Computed values

HSE06 hybrid DFT predicts that cubic HfNi4Au (No. 216) has an atomic volume of 13 Å3/atom. SevenNet-0 (machine-learned potential) gives monoclinic Rb2NbBr2I4 (No. 12) an atomic volume of 42 Å3/atom. r2SCAN meta-GGA gives V2WN3 (P3) (-1% biaxial strain in the (0001) plane) an atomic volume of 10 Å3/atom. SevenNet-0 (machine-learned potential) gives tetragonal Mn2IrCo2PtAl2 (No. 115) an atomic volume of 13 Å3/atom. EAM (force field) gives rhombohedral W7Co6 (No. 166) (-2.4% (10-10) biaxial strain) an atomic volume of 14 Å3/atom. r2SCAN+rVV10 gives 2H-tungsten ditelluride (uniaxially strained by -0.75% along [11-20]) an atomic volume of 26 Å3/atom. r2SCAN+D3(BJ) predicts that monoclinic VTiSe3Te (No. 6) has an atomic volume of 22 Å3/atom. SevenNet-0 (machine-learned potential) gives hexagonal FeNiAs (No. 189) an atomic volume of 12 Å3/atom. PET-OMat-S (machine-learned potential) gives In3GaAs2Sb2 (Pmm2) (+3% biaxial strain in the (001) plane) an atomic volume of 32 Å3/atom. r2SCAN meta-GGA gives monoclinic SrPb5Te6 (No. 12) (-3% (001) biaxial strain) an atomic volume of 34 Å3/atom. PET-OMat-S (machine-learned potential) gives orthorhombic InB3N4 (No. 38) an atomic volume of 10 Å3/atom. GFN1-xTB (tight binding) predicts that hexagonal WSSe (No. 187) (-1% (0001) biaxial strain) (remark: doubtful: it relaxed to a cell whose proportions differ from the given one's by over 8%) has an atomic volume of 18 Å3/atom. Experimentally, SnO2 (P42/mnm) has a volume of 11.92 Å³/atom (diffraction). r2SCAN meta-GGA predicts that CaCl2-type SnO2 (Pnnm) has an atomic volume of 12 Å3/atom. Measurements on unstrained Cr2B (I4/mcm) find a volume of 9.67 Å³/atom (diffraction). r2SCAN meta-GGA gives tetragonal dichromium boride (+2% (001) biaxial strain) an atomic volume of 9 Å3/atom. HSE06 hybrid DFT predicts that tetragonal EuCuTeF (No. 129) has an atomic volume of 21 Å3/atom. PET-OMat-S (machine-learned potential) predicts that tetragonal Hf5Pd3 (No. 123) has an atomic volume of 19 Å3/atom.